When an isolated sheet of In$_{5}$GaTeSe$_{5}$ is calculated with PBEsol, the calculated band gap is 1.42 eV. When orthorhombic MoO$_{3}$ is calculated with PBE0@PBE, the calculated band gap is 4.03 eV. Experimentally, it has an optical gap of 3.05 eV (direct edge, optical spectra). We ran PBE on the W$_{2}$Mo(100) surface (C2/m) (t$_{film}$ = 4.8 Å) and found that its calculated band gap is 0.00 eV. We ran PBE+D3(BJ) on a sheet of WS2 (P63/mmc) (1 layer) and found that its calculated band gap is 1.93 eV. In experiments on WS2 (monolayer, P63/mmc), the optical gap is 1.96 eV (monolayer, 300 K, photoluminescence).